ordered Mg₀.₅Hg₀.₅S (P4/mmm) / r2SCAN / mean atomic volume 20 Å^3/atom
GaAlAs2 (P3m1), (11-20) surface, 8.0 Å film / LDA / computed bandgap 1.5 eV
FeB-type TiSi (Pnma), (010) surface, 10.9 Å film / r2SCAN / E_vac − EF 3.9 eV
oP10-FeB₄, (010) facet, 10.5 Å film / PBE (remark: doubtful: it includes the strain energy of another functional's geometry) / surface energy γ 3.4 J m⁻²
CdZnSSe (R3m) / PBEsol / computed bandgap 0.6 eV; vs experimental value: Cd0.5Zn0.5S0.5Se0.5 (wurtzite, P63mc): band gap = 2.43 eV (film, 300 K, optical transmission)
beta-Zn₂V₂O₇ (C2/m) / r2SCAN / minimum distance between any two atoms 1.700 Å
L12 AuCu3 (Pm-3m), (111) surface, 6.4 Å film / PBE / DOS within ~0.2 eV of EF 0.504 states/eV per atom
Ag, slab cut parallel to the (001) plane, about 8 Å thick / PBEsol / E_vac − EF 4.4 eV
GaAl₆As₅Sb₂ (Cm), neutral Cu interstitial (Cuᵢ), 42-atom cell / PBEsol / greatest distance moved by any host atom 0.117 Å
CdS (P6₃/mmc) / LDA / ΔHf -0.5 eV atom⁻¹; vs experimental value: CdS (greenockite, P63mc): formation enthalpy = -161.9 kJ/mol, or -0.839 eV/atom (298.15 K)
Cd8SeS3Te4 (P3m1) / Stillinger-Weber (force field) / mean atomic volume 30 Å^3/atom
ordered Ge₀.₅Si₀.₅O₂ (P2₁/c), (001) facet, 4.7 Å film / PBEsol+D3 / computed bandgap 4.1 eV